DFT results

Crystal, Symmetry, Functional, Result, measured
TiS2, R-3m, BEEF-vdW, atomic volume 22.1 Å³/atom, TiS2 (C2/m): volume = 39.12 Å³/atom (diffraction)
PbFeGe, Pbcm, DFT (PBEsol), DOS within ~0.4 eV of E_F 0.737 states/eV per atom; spin polarization near the Fermi level -27.74 %; maximum site-projected spin moment 1.697 μB; energy difference ΔE with respect to the Ima2 ordered configuration -61.25 meV/atom, -
Y6O6TeS2, P-31m, DFT (PBEsol), formation enthalpy -3.17 eV per atom, -
Ni5PdPt4, P4/mmm, DFT (PBEsol), bulk modulus 243 GPa, -